Calculated properties

SrAcB$_{12}$ [Fm$\bar{3}$m] by r2SCAN → V/N 10.5 Å^3/atom
K3Pb2Se6U [C2/m, no. 12] by r2SCAN+rVV10 → V/N 30.4 Å^3/atom
CaHfPt [P4/nmm] by r2SCAN → V/N 25.1 Å^3/atom
Zr2At3Br3 [P-62m] by r2SCAN+rVV10 → V/N 37.2 Å^3/atom
K$_2$TbPuTe$_4$ [P2/m] by r2SCAN+rVV10 → V/N 35.8 Å^3/atom
MnTa$_2$Se$_4$ [C2/m] by r2SCAN → V/N 20.3 Å^3/atom
CsCe$_2$Te$_6$ [Amm2] by r2SCAN+rVV10 → V/N 37.5 Å^3/atom
Rb2NaTl3Cl6 [C2/m] by r2SCAN+rVV10 → V/N 31.1 Å^3/atom
ScPt [Cmcm] by r2SCAN → V/N 18.1 Å^3/atom [expt.: ScPt (Pm-3m): volume 17.48 Å³/atom (diffraction)]
HfFe4Ga [F-43m] by r2SCAN → V/N 13.5 Å^3/atom
SrPbCl$_4$ [I4$_1$/amd] by r2SCAN+rVV10 → V/N 28.0 Å^3/atom
LaAg2GaAl [P4/nmm] by r2SCAN → V/N 21.3 Å^3/atom
Fr2NaLaBr6 [Fm-3m] by r2SCAN+rVV10 → V/N 38.0 Å^3/atom
Cs$_6$ICl$_5$ [C2/m] by r2SCAN+rVV10 → V/N 43.8 Å^3/atom
Sc$_2$Cr$_2$O$_7$ [C2/m] by r2SCAN+U → V/N 12.5 Å^3/atom
C14H22O4 [P-1] by r2SCAN+rVV10 → V/N 8.4 Å^3/atom